Computed values

| Crystal | Symmetry | System | Theory | Remark | Result | observed |
|---|---|---|---|---|---|---|
| monoclinic PbHfSiO5 | C2/c, No. 15 | - | PBEsol | - | calculated lowest direct bandgap 3.568 eV | - |
| Ge2Bi2Te5 | Cm | +1.6% biaxial strain in the (100) plane | PBEsol | doubtful: the gap is so narrow that the bands may be crossed or inverted | calculated lowest direct bandgap 0.294 eV | - |
| rock-salt ZnO | Fm-3m | +0.75% uniaxial strain along [001] | TASK | - | calculated lowest direct bandgap 3.840 eV | unstrained ZnO (wurtzite, P63mc): band gap 3.37 eV |
| Al8N4AsP3 | Cm | +1.5% uniaxial strain along [010] | HSE06 | - | calculated lowest direct bandgap 0.833 eV; ΔE vs. the undeformed cell 2.028 meV/atom; uniaxial tensile stress (negative in compression) 2.942 GPa | - |
| tetragonal Mg2ZnSe2Te | I-4m2, No. 119 | +1.12% shear deformation between [100] and [001] | PBEsol | - | calculated lowest direct bandgap 1.609 eV | - |
| cubic MgZn3S4 | P-43m, No. 215 | - | HISS | - | calculated lowest direct bandgap 4.128 eV; directionally averaged hole effective mass (harmonic mean) 0.464 m0; G_VRH 32.10 GPa; aggregate Young's modulus Y (VRH) 84.43 GPa; second-order elastic constant C11 102.2 GPa; second-order elastic constant C12 63.08 GPa | Zn0.75Mg0.25S (alloy, P63mc): band gap 3.95 eV (film, 300 K, optical transmission) |
| orthorhombic C7H13Cl2N | P212121, No. 19 | at p = 2 GPa | HSE06+D3(BJ) | - | calculated lowest direct bandgap 6.661 eV | - |
| stannite Cu2HgSiTe4 | I-42m | at 2 GPa | r2SCAN0 | - | calculated lowest direct bandgap 1.720 eV | - |
| orthorhombic ScAl4N5 | Immm, No. 71 | -3.6% equibiaxial strain in (001), other strain components zero | r2SCAN | - | calculated lowest direct bandgap 2.097 eV | Al0.8Sc0.2N (alloy, P63mc): band gap 5.0 eV (film, absorption edge from spectroscopic ellipsometry) |
| tetragonal PbClI | P4/nmm, No. 129 | - | HSE06 | - | calculated lowest direct bandgap 3.557 eV | - |
| tetragonal Ca3Hf2S7 | I4/mmm, No. 139 | - | r2SCANh | - | calculated lowest direct bandgap 1.736 eV | - |
| Mg4CdZnS6 | P2/m | at 8 GPa | HSE06 | - | calculated lowest direct bandgap 2.903 eV; directionally averaged hole effective mass (harmonic mean) 0.700 m0 | - |